First-principles data

tetragonal BaMgTiSe4 (space group P4/nbm) by r²SCAN+SOC -> atomic volume 31.6 Å³ per atom
tetragonal BeZnPb2As4 (space group I-4) by DFT (r2SCAN) -> atomic volume 25.0 Å³ per atom
rhombohedral SiP (space group R-3m) by r²SCAN+rVV10 -> atomic volume 20.4 Å³ per atom [experiment: SiP (Cmc21): volume = 20.64 Å³/atom (293 K, diffraction)]
tetragonal TiPtNi2 (space group P4/mmm) by DFT-PBEsol -> atomic volume 12.5 Å³ per atom
ScPb (space group P21/m) by DFT (LDA) -> atomic volume 23.8 Å³ per atom
rhombohedral ZrO2 (space group R-3m) by HSE06+D3(BJ) -> atomic volume 12.1 Å³ per atom [experiment: ZrO2 (P21/c): volume = 11.70 Å³/atom (diffraction)]
MgGa3 (space group Pm-3m) by DFT (r2SCAN) -> atomic volume 17.8 Å³ per atom
Sc2C (space group Pnnm) by DFT (LDA) -> atomic volume 16.0 Å³ per atom
orthorhombic In2Al3As3Sb2 (space group Imm2) by SevenNet-0 (machine-learned potential) -> atomic volume 28.3 Å³ per atom
K4SeSO6 (space group P3m1), -1% biaxial strain in the (0001) plane by DFT (r2SCAN) -> atomic volume 18.2 Å³ per atom
hexagonal RbBaAs (space group P63/mmc) by optPBE-vdW -> atomic volume 35.4 Å³ per atom
cubic TiV2Cu (space group F-43m) by DFT-PBEsol -> atomic volume 13.3 Å³ per atom
Li (space group Im-3m) by AM05 -> atomic volume 20.7 Å³ per atom [experiment: volume = 21.05 Å³/atom (20 K, diffraction)]
monoclinic Ag2SCl6 (space group C2/m) by DFT-PBEsol -> atomic volume 22.5 Å³ per atom
hexagonal Mg4IrAuSn2 (space group P-6m2) by PET-OMAD-S (machine-learned potential) -> atomic volume 19.7 Å³ per atom
orthorhombic PdSe2 (space group Pbca) by DFT (r2SCAN) -> atomic volume 20.2 Å³ per atom [experiment: volume = 21.20 Å³/atom (diffraction)]